{"formula": "AuK5O2Se", "sg": "#123", "xc": "SCAN+rVV10", "volume [Å³/atom]": 27.6}
{"formula": "InAlPSb", "sg": "P21/m", "case": "+1% biaxial strain in the (001) plane", "xc": "HSE", "volume [Å³/atom]": 23.0}
{"formula": "2H-cuprous chromite", "case": "-0.75% biaxial strain parallel to (0001)", "xc": "GGA-PBEsol", "lattice constant a [Å]": 2.942, "lattice constant c [Å]": 11.36, "density [g/cm³]": 5.754, "mean distance to the nearest neighbour [Å]": 1.871, "shortest distance from Cr to its first shell of neighbours [Å]": 1.973, "longest distance from Cr to its first shell of neighbours [Å]": 1.973, "lab value": "unstrained CuCrO2 (P63/mmc): a = 2.974, c = 11.4 Å (diffraction)"}
{"formula": "Ni3Pd3PtFe", "sg": "#25", "xc": "GGA-PBEsol", "density of states within about 0.2 eV of the Fermi level [states/eV per atom]": 1.218, "spin polarisation near the Fermi level [%]": -51.29, "largest spin moment on one atom [μB]": 3.090}
{"formula": "SbGaN2", "sg": "P-3m1", "xc": "GGA-PBEsol", "volume [Å³/atom]": 13.2}
{"formula": "NiPd2ZrSi4", "sg": "#6", "case": "+1.5% biaxial strain parallel to (100)", "xc": "MS-B86bl", "density of states within about 0.2 eV of the Fermi level [states/eV per atom]": 0.379}
{"formula": "TlCr5V6", "sg": "#71", "xc": "HISS", "remark": "doubtful: the average over energy may be far from the value at the Fermi level itself, and can even change the other way", "density of states within about 0.4 eV of the Fermi level [states/eV per atom]": 0.488}
{"formula": "MoW3S6Se2", "sg": "#156", "xc": "GFN1-xTB (tight binding)", "shear modulus (Hill average) [GPa]": 34.49, "Young's modulus (Hill average) [GPa]": 86.70, "elastic constant C11 [GPa]": 186.9, "elastic constant C12 [GPa]": 34.93, "elastic constant C13 [GPa]": 13.17}
{"formula": "K2Mg2SbBi", "sg": "#99", "xc": "r²SCAN", "volume [Å³/atom]": 32.7}
{"formula": "SnPb4Se3Te2", "sg": "#160", "case": "ε_biax = +1.5% in the (11-20) plane, all other strains zero", "xc": "GFN1-xTB (tight binding)", "energy relative to the unstrained cell [meV/atom]": 7.698, "mean in-plane stress, positive in tension [GPa]": 2.796}
{"formula": "NaMnO2 (sodium manganese dioxide)", "sg": "#2", "xc": "TASK", "largest spin moment on one atom [μB]": 3.793, "lab value": "ordered moment = 2.92 μB (for Mn, neutron powder diffraction)"}
{"formula": "Co4AuSn5", "sg": "P4/mmm", "xc": "SevenNet-l3i5 (machine-learned potential)", "formation energy [eV/atom]": 0.10}
{"formula": "Os2B3", "sg": "#194", "xc": "MACE-MPA-0 (machine-learned potential)", "shear modulus (Hill average) [GPa]": 154.8, "Young's modulus (Hill average) [GPa]": 399.0, "elastic constant C11 [GPa]": 482.0, "elastic constant C12 [GPa]": 218.6, "elastic constant C13 [GPa]": 206.0, "elastic constant C33 [GPa]": 620.5}
{"formula": "Fe2Ru9Ag", "sg": "P4/mmm", "xc": "r²SCAN", "remark": "doubtful", "magnetic moment [μB/atom]": 0.08}
{"formula": "Pt4Zr3P4", "sg": "#121", "xc": "GGA-PBEsol", "calculated band gap [eV]": 0.60}
{"formula": "TiMo2S8", "sg": "P-3m1", "case": "at 1 GPa", "xc": "B1WC", "calculated band gap [eV]": 0.77}
{"formula": "B19 AuTi martensite", "case": "pressurized to 10 GPa", "xc": "PBEsol+DMFT", "largest lasting moment of a d shell in the paramagnet [μB]": 0.424, "largest instantaneous moment of a d shell [μB]": 1.711, "mass enhancement of the quasiparticles": 1.461}
{"formula": "PS3F", "sg": "#7", "case": "+2.4% biaxial strain parallel to (100)", "xc": "revPBE0", "calculated smallest direct gap [eV]": 4.221}
{"formula": "CSe2 (carbon diselenide)", "sg": "#136", "xc": "HSEsol", "calculated band gap [eV]": 2.91}
{"formula": "Al5Ag3", "sg": "#47", "xc": "GGA-PBEsol", "remark": "without LO-TO splitting", "highest zone-center phonon [cm-1]": 280}
{"formula": "VKN2", "sg": "#227", "xc": "GGA-PBEsol", "calculated smallest direct gap [eV]": 0.576}
{"formula": "ordered Cs0.5K2.5P", "sg": "#156", "xc": "LDA", "shear modulus (Hill average) [GPa]": 8.24, "Young's modulus (Hill average) [GPa]": 21.68, "elastic constant C11 [GPa]": 32.12, "elastic constant C12 [GPa]": 17.72, "elastic constant C13 [GPa]": 8.90}
{"formula": "CClN", "sg": "Pmmn", "case": "at 3 GPa", "xc": "PBEsol+D3(BJ)", "volume [Å³/atom]": 15.5, "lab value": "CClN (Pmmn) at ambient pressure: volume = 21.63 Å³/atom (diffraction)"}
{"formula": "ZrNb2Si2C5", "sg": "P3m1", "case": "P3m1 order with 40% unlike pairs", "xc": "HSE", "calculated band gap [eV]": 0.00}